With optPBE-vdW, we obtain for cinnabar (HgS) (#154) (P = 1.5 GPa) a mean atomic volume of 25 A^3/atom. When HgS (P3221) at ambient pressure is measured, the volume is 23.55 Å³/atom (diffraction).
With r2SCAN, we obtain for Mg2SnSiN4 (I-4) a hole eff. mass (directional harmonic avg.) of 1.085 m_e.
With PBEsol, we obtain for Ti3IrCo2 (P-3m1) a mean atomic volume of 13 A^3/atom.
Calculations on intermetallic W6NiGa (#200) with r2SCAN yield a length of lattice vector a of 4.936 Å, a ρ of 17.01 g/cc, a mean nearest-neighbour (NN) spacing of 2.539 Å, a shortest W–neighbor distance in the first coordination shell of 2.465 Å and a longest W bond length in the first coordination shell of 3.022 Å.
Calculations on Sn2Si5C (I-4) (+3.6% biaxial strain in the (001) plane) with PBEsol yield a mean atomic volume of 20 A^3/atom.
With HISS, we obtain for calcium chromium nitride (Ca2CrN3) (#2) a calculated band gap of 2.6 eV.
With r2SCAN, we obtain for Tl6OSe2 (#164) a mean atomic volume of 28 A^3/atom.
Calculations on uranium nickel silicide (UNi2Si2) (#129) with PBEsol (remark: not the ground state) yield a formation energy per atom of -0.6 eV/atom.
With SCAN, we obtain for Cu3SbTe4 (#215) (remark: doubtful: it includes the strain energy of another functional's geometry) a formation energy per atom of -0.1 eV/atom.
With PBEsol, we obtain for molybdenum tungsten oxide (MoWO6) (#99) (-1.6% uniaxial strain parallel to [110]) a calculated band gap of 0.3 eV.
Calculations on Nb2SSeTe2 (#156) (4% unlike-species pairs, P3m1 ordering) with rev-vdW-DF2 yield a formation energy per atom of -0.7 eV/atom.
Calculations on C5H4N2O2 (P21/m) (at 3 GPa) with r2SCAN+D3(BJ) yield a length of lattice vector a of 5.683 Å, a length of lattice vector b of 5.595 Å, a c-axis length of 7.334 Å, a ρ of 1.891 g/cc, a mean nearest-neighbour (NN) spacing of 1.155 Å and a shortest O–neighbor distance in the first coordination shell of 1.060 Å. Measurements on C5H4N2O2 (P21/m) find a = 6.008, b = 6.352, c = 7.483 Å (single crystal, 293 K, single-crystal X-ray diffraction, on the paper's own axes).
Calculations on tin lead silicide (Sn6Pb5Si5) (#156) with MACE-MPA-0 (machine-learned potential) yield a mean atomic volume of 32 A^3/atom.
Calculations on BaMg2Si2O7 (C2/c) (+1% uniaxial strain along [100]) with r2SCAN+D3(BJ)-ATM+SOC yield a mean atomic volume of 13 A^3/atom. In experiments on unstrained BaMg2Si2O7 (C2/c), the volume is 13.19 Å³/atom (diffraction).
Calculations on Sr2CaIn2As4 (C2/m) with PET-MAD-S 1.6 (machine-learned potential) (remark: without LO-TO splitting) yield an ω_max(Γ) of 230 cm^-1.
Calculations on Sb3AsS3 (P21/m) with PBEsol yield a formation energy per atom of -0.2 eV/atom.
Calculations on intermetallic Ni3Co7 (#12) (in the unit cell of Ni3Cu7) with r2SCAN yield a density of states within about 0.2 eV of the Fermi energy of 0.853 states/eV per atom, a spin polarisation near the Fermi level of -67.25 % and a largest local spin magnetic moment μ_spin of 1.985 Bohr magnetons.
With N12-SX, we obtain for Pt3S3Se2Te (#156) a calculated band gap of 0.0 eV.
Calculations on vanadium tin oxide (V3SnO8) (#3) (+1.5% isotropic strain within the (100) plane) with HSE06 yield a largest local spin magnetic moment μ_spin of 1.050 Bohr magnetons.
Calculations on Cs2CaMn2Te4 (C2/m) (+2.4% biaxial strain in the (010) plane, other dimensions held) with PBEsol (remark: doubtful) yield an electron effective mass of 3.57 m_e.
With WC, we obtain for cesium niobium oxide (CsNbO3) (#99) (remark: without LO-TO splitting) an ω_max(Γ) of 838 cm^-1.
Calculations on intermetallic ZrNbGa (#139) (+2% uniaxial strain parallel to [110]) with r2SCAN yield a density of states within about 0.2 eV of the Fermi energy of 0.828 states/eV per atom, a strain energy of 5.463 meV atom⁻¹ and a uniaxial stress σ (positive in tension) of 4.862 GPa.
With HSE06, we obtain for intermetallic Pd3In (#221) a calculated band gap of 0.0 eV.
Calculations on zirconium tantalum silicide (Zr3Ta3Si4) (#38) with r2SCAN yield a mean atomic volume of 17 A^3/atom.
With HSE06+BSE, we obtain for Si2H4O2SSe (#7) (P = 2 GPa) a binding energy of the first direct exciton of 1.310 eV, a lowest bright exciton energy of 3.918 eV and a n_BSE(589 nm) of 2.258.
Calculations on L10 TiRh (+3% [100]/[001] shear strain) with r2SCAN yield a density of states within about 0.2 eV of the Fermi energy of 1.155 states/eV per atom, a Fermi velocity averaged over the Fermi surface of 3.600 10⁵ m/s, a strain energy of 1.820 meV atom⁻¹ and a τ of 1.456 GPa.
Calculations on K2PdH3Cl (#38) with HSE06 yield a calculated band gap of 3.6 eV.
With HSE06, we obtain for AsTe (#225) (-0.5% uniaxial strain parallel to [001]) a density of states within about 0.2 eV of the Fermi energy of 0.466 states/eV per atom, a Fermi velocity averaged over the Fermi surface of 16.46 10⁵ m/s, a strain energy of 0.120 meV atom⁻¹ and a uniaxial stress σ (positive in tension) of -0.539 GPa.
Calculations on gold silver antimonide (Au2AgSb) (#123) with LDA yield a mean atomic volume of 18 A^3/atom.
With PBEsol, we obtain for barium zinc gallium germanide (BaZnGa2Ge) (#5) a density of states within about 0.4 eV of the Fermi energy of 0.301 states/eV per atom and an energy relative to the I-4m2 ordering of -9.964 meV atom⁻¹.
With LDA, we obtain for ZrCo3Ge2Si2 (#6) a calculated band gap of 0.0 eV.
With r2SCAN, we obtain for strontium calcium platinum oxide (SrCaPt2O6) (#12) (remark: doubtful) a hole eff. mass (directional harmonic avg.) of 2.200 m_e.